| Formula | Space group | Case | Method | Remark | Result | observed |
|---|---|---|---|---|---|---|
| PtNiO₄ | C2/m, No. 12 | - | SCAN+rVV10 | doubtful: it includes the strain energy of another functional's geometry | E_f -0.85 eV per atom | - |
| BeAg₂TiS₄ | I4̄2m, No. 121 | - | DFT (PBEsol) | - | K0 77 GPa | - |
| Ag₂In₂SeS₃ | C2, No. 5 | - | DFT (r2SCAN) | - | V/N 25.4 Å³ per atom | - |
| As₄S₅ | P2₁, No. 4 | - | r²SCAN+D3(BJ)-ATM | - | V/N 26.3 Å³ per atom | As4S5 (P21/m): volume 25.17 Å³/atom (diffraction) |
| SiTe | P63/mmc | - | r²SCAN+rVV10 | - | theoretical density 5.246 g/cc; mean NN distance 2.917 Å; unit-cell parameter a 3.973 Å; c lattice constant 7.209 Å; smallest separation between any silicon atom and another atom 2.917 Å | - |
| Sr2IrGa | R3m | - | r²SCAN+SOC | - | average DOS within approximately ±0.2 eV of the Fermi level 0.658 states/eV per atom | - |
| Ru₂RhNi | P2/m, No. 10 | - | MS-PBEl | - | average vF 3.694 10⁵ m/s | - |
| BaSrAg2P2 | P-3m1 | - | M05-2X | - | calculated minimum direct energy gap 3.158 eV | - |
| TiIr₂Al | I4/mmm, No. 139 | - | hybrid DFT (HSE06) | - | average DOS within approximately ±0.2 eV of the Fermi level 0.183 states/eV per atom; average vF 9.083 10⁵ m/s; G_Hill 142.7 GPa; isotropic Young's modulus in the Voigt–Reuss–Hill (VRH) scheme 361.9 GPa; elastic tensor component C11 415.8 GPa; elastic tensor component C12 194.5 GPa | - |
| SrLaZr₂O₆ | I4̄2m, No. 121 | - | DFT (PBEsol) | - | min. optical phonon freq. at Γ (imag. as negative) -103.3 cm^-1 | - |
| SrCaF₂Br₂ | P1̄, No. 2 | - | SevenNet-0 (machine-learned potential) | - | K0 22 GPa | - |
| MnAlSi | I4mm, No. 107 | - | BEEF-vdW | - | G_Hill 139.3 GPa; isotropic Young's modulus in the Voigt–Reuss–Hill (VRH) scheme 329.7 GPa; elastic tensor component C11 313.5 GPa; elastic tensor component C12 104.4 GPa; elastic tensor component C13 110.4 GPa | - |
| V3Zn | P4/mmm | - | DFT (PBEsol) | - | min. optical phonon freq. at Γ (imag. as negative) 178.3 cm^-1; phonon contribution to the basal-plane electrical resistivity at 300 K 32.88 uOhm cm; c-axis electron-phonon resistivity at 300 K 46.90 uOhm cm; electron-phonon coupling parameter 0.678; electron mean free path at 300 K 2.538 nm | - |
| ZrNi₆Si₄ | P6̄m2, No. 187 | - | r²SCAN+rVV10 | - | V/N 11.9 Å³ per atom | - |
| CoGe₂ | Pnnm, No. 58 | - | DFT (r2SCAN) | - | E_f 0.07 eV per atom | - |
| In₂SiSTe₂ | Fmm2, No. 42 | - | DFT (PBEsol) | doubtful | V/N 27.0 Å³ per atom | - |
| Ru4Zn2SnGe | P4/mmm | - | DFT (PBEsol) | - | V/N 14.0 Å³ per atom | - |
| Zn₃S₂Te | P6₃mc, No. 186 | - | PET-OMAD-S (machine-learned potential) | - | V/N 22.0 Å³ per atom | - |
| AgAuSn | I4mm, No. 107 | - | DFT (PBEsol) | - | E_f -0.09 eV per atom | - |
| TaCo2B2 | I4/mmm | - | AM05 | - | calculated bandgap energy 0.00 eV | - |
| ferruccite (NaBF4) | Cmcm | - | PBE0 | - | calculated bandgap energy 11.05 eV | - |
| LaFe₂SbAs | Cmcm, No. 63 | - | DFT (PBEsol) | - | magnetic moment per atom 0.71 μB/atom | - |
| HfSnO₄ | Cmmm, No. 65 | - | DFT (PBEsol) | without LO-TO splitting | maximum zone-center phonon frequency (no LO-TO splitting) 762 cm^-1 | - |
| GaBP2 | P3m1 | +2.4% biaxial strain in the (10-10) plane | PET-OMAD-S (machine-learned potential) | - | energy relative to the unstrained structure 12.93 meV atom⁻¹; ⟨σ∥⟩ (tension positive) 5.267 GPa | - |